First-principles data

* Cu<sub>3</sub>Se<sub>4</sub>V (P-43m), Ni substituting for Cu (Ni<sub>Cu</sub>), 1-in-12 replacement: DFT (PBEsol) (remark: doubtful: the moment doesn't fit the electron count, so bands are partly filled on this k-mesh) total spin moment per cell 0.627 μ_B, maximum atom-resolved spin moment 0.326 μ_B
* Hf4PtS10 (C2/m), sheet, 1 layer: r2SCAN+D3(BJ) directional harmonic mean hole mass ⟨1/m<sub>h</sub>*⟩⁻¹ 0.443 m_e
* Mg2Cd3Zn3O8 (Pm), neutral Mg interstitial, 32-atom cell: MGGAC computed widest band gap in the vicinity of the Fermi level 0.761 eV, computed occupied-unoccupied gap 0.761 eV
* AuPd<sub>12</sub>Sn<sub>3</sub> (P4/mmm), neutral Pd vacancy (VPd) (site 2 of 5), simulation box of 32 atoms: DFT (r2SCAN) D(E) averaged from about 0.4 eV below to about 0.4 eV above E<sub>F</sub> 0.666 states/eV per atom
* CdInGaO4 (Cm), N substituting for O (next to 2 Cd, 1 Ga and 1 In), 1 in 16: MS-PBEl (remark: doubtful: it includes the strain energy of another functional's geometry) energy of substitution 4.37 eV
* RbMgCrBr6 (P312): DFT (PBEsol) B<sub>0</sub> 16 GPa
* CaLa2Ru (C2/m), (100) surface, 6.3 Å film: HSE12 (remark: doubtful) conduction band minimum below the vacuum level 2.46 eV
* N<sub>2</sub>OTaY (Pmc2<sub>1</sub>), (110) surface, film 9.4 angstroms in thickness: HSEsol computed lowest direct bandgap 3.552 eV [experiment: bulk N2OTaY (alloy, Pnma): band gap 2.1 eV (diffuse reflectance)]